First-principles data

Calculations on zinc-blende InAs (space group F-43m) with AM05 yield a second-order elastic constant C33 of 77.3 GPa, a second-order elastic constant C44 of 36.2 GPa and a second-order elastic constant C66 of 36.2 GPa. Measurements on it find a C44 of 39.6 GPa.

Calculations on PbFCl-type BaClF with rev-vdW-DF2 yield a second-order elastic constant C33 of 66.5 GPa, a second-order elastic constant C44 of 20.6 GPa and a second-order elastic constant C66 of 25.3 GPa. In experiments on BaClF (P4/nmm), the C33 is 65.6 GPa (sound velocities), the C44 is 20.4 GPa (sound velocities) and the C66 is 23.8 GPa (sound velocities).

With MS2, we obtain for B2 TiNi (space group Pm-3m) a second-order elastic constant C33 of 193 GPa, a second-order elastic constant C44 of 69.9 GPa and a second-order elastic constant C66 of 69.9 GPa. Experiment gives it a C44 of 40 GPa (B2).

With AM05, we obtain for B4 ZnO a second-order elastic constant C33 of 212 GPa, a second-order elastic constant C44 of 37.8 GPa and a second-order elastic constant C66 of 41.6 GPa. In experiments on it, the C33 is 210.9 GPa (single crystal), the C44 is 42.47 GPa (single crystal, 300 K) and the C66 is 44.3 GPa (hexagonal, class 6mm).

With LAK, we obtain for zircon GdVO4 a second-order elastic constant C33 of 307 GPa, a second-order elastic constant C44 of 46.6 GPa and a second-order elastic constant C66 of 17.0 GPa.

With SCAN, we obtain for cubic BN a second-order elastic constant C33 of 830 GPa, a second-order elastic constant C44 of 470 GPa and a second-order elastic constant C66 of 470 GPa. When it is measured, the C44 is 480 GPa (cubic).

With r2SCAN, we obtain for siderite (FeCO3) (space group R-3c) a second-order elastic constant C33 of 146 GPa, a second-order elastic constant C44 of 40.7 GPa and a second-order elastic constant C66 of 53.9 GPa. Experimentally, FeCO3 (R-3c) has a C33 of 125 GPa (by Brillouin spectroscopy), a C44 of 41 GPa (by Brillouin spectroscopy) and a C66 of 59 GPa (give or take 3, by Brillouin spectroscopy).

With rVV10, we obtain for B2 TlCl a second-order elastic constant C33 of 48.6 GPa, a second-order elastic constant C44 of 10.3 GPa and a second-order elastic constant C66 of 10.3 GPa. In experiments on it, the C44 is 7.6 GPa (single crystal).

Calculations on rock-salt SnTe (space group Fm-3m) with r2SCANh yield a second-order elastic constant C33 of 128 GPa, a second-order elastic constant C44 of 18.1 GPa and a second-order elastic constant C66 of 18.1 GPa. When it is measured, the C44 is 9.7 GPa (rock salt, 293 K).

Calculations on YbP (space group Fm-3m) with BLYP yield a second-order elastic constant C33 of 137 GPa, a second-order elastic constant C44 of 25.0 GPa and a second-order elastic constant C66 of 25.0 GPa. In experiments on it, the C44 is 62 GPa (NaCl structure, single crystal, Brillouin scattering).

With PBE0, we obtain for zircon-type ErVO4 a second-order elastic constant C33 of 338 GPa, a second-order elastic constant C44 of 51.9 GPa and a second-order elastic constant C66 of 21.6 GPa. Measurements on it find a C33 of 313 GPa (Brillouin scattering), a C44 of 50.1 GPa (Brillouin scattering) and a C66 of 17.7 GPa (Brillouin scattering).

Calculations on Ca3Al2Si3O12 (space group Ia-3d) with r2SCAN+rVV10 yield a second-order elastic constant C33 of 333 GPa, a second-order elastic constant C44 of 105 GPa and a second-order elastic constant C66 of 105 GPa. As measured, Ca3Al2Si3O12 (Ia-3d) has a C44 of 104.6 GPa (grossular, garnet, single crystal, 298 K, 99 mol% grossular).

With r2SCAN, we obtain for bismuthinite (Bi2S3) a second-order elastic constant C33 of 58.1 GPa, a second-order elastic constant C44 of 29.2 GPa and a second-order elastic constant C66 of 2.1 GPa.

With rev-vdW-DF2, we obtain for scheelite-type CaMoO4 (space group I41/a) a second-order elastic constant C33 of 126 GPa, a second-order elastic constant C44 of 35.0 GPa and a second-order elastic constant C66 of 43.3 GPa. Experimentally, it has a C33 of 126.5 GPa (single crystal), a C44 of 36.8 GPa (powellite, single crystal, 298 K) and a C66 of 45.58 GPa (tetragonal, single crystal, 298 K).

Calculations on rutile ZnF2 with LDA yield a second-order elastic constant C33 of 223 GPa, a second-order elastic constant C44 of 37.6 GPa and a second-order elastic constant C66 of 92.0 GPa. Measurements on it find a C33 of 192.2 GPa, a C44 of 39.5 GPa and a C66 of 80.7 GPa.

Calculations on cubic NbC with BLYP yield a second-order elastic constant C33 of 578 GPa, a second-order elastic constant C44 of 162 GPa and a second-order elastic constant C66 of 162 GPa. Measurements on NbC (Fm-3m) find a C44 of 150 GPa (rock salt, single crystal).

With HSE06+D3, we obtain for 211 MAX phase Cr2AlC a second-order elastic constant C33 of 313 GPa, a second-order elastic constant C44 of 123 GPa and a second-order elastic constant C66 of 122 GPa.

With r2SCAN0, we obtain for Ca3Cr2Si3O12 (space group Ia-3d) a second-order elastic constant C33 of 331 GPa, a second-order elastic constant C44 of 92.5 GPa and a second-order elastic constant C66 of 92.5 GPa. Measurements on it find a C44 of 84 GPa (uvarovite, garnet, single crystal, 298 K).

Calculations on AuIn2 (space group Fm-3m) with BEEF-vdW yield a second-order elastic constant C33 of 59.3 GPa, a second-order elastic constant C44 of 15.1 GPa and a second-order elastic constant C66 of 15.1 GPa.

With r2SCAN, we obtain for CaFeSi2O6 (space group C2/c) a second-order elastic constant C33 of 260 GPa, a second-order elastic constant C44 of 65.2 GPa and a second-order elastic constant C66 of 39.1 GPa.

With B3LYP, we obtain for wolframite-type MgWO4 (space group P2/c) a second-order elastic constant C33 of 288 GPa, a second-order elastic constant C44 of 69.4 GPa and a second-order elastic constant C66 of 32.1 GPa.

Calculations on nickelphosphide (Ni3P) with PBE+D3 yield a second-order elastic constant C33 of 298 GPa, a second-order elastic constant C44 of 69.3 GPa and a second-order elastic constant C66 of 87.1 GPa.

With vdW-DF2, we obtain for KPb2Cl5 (space group P21/c) a second-order elastic constant C33 of 37.0 GPa, a second-order elastic constant C44 of 11.6 GPa and a second-order elastic constant C66 of 13.0 GPa.

With LDA, we obtain for hcp Gd (space group P63/mmc) a second-order elastic constant C33 of 81.4 GPa, a second-order elastic constant C44 of 21.1 GPa and a second-order elastic constant C66 of 25.3 GPa. When Gd (P63/mmc) is measured, the C33 is 71.9 GPa (hcp, single crystal, 298 K) and the C44 is 20.77 GPa (quoted from Palmer).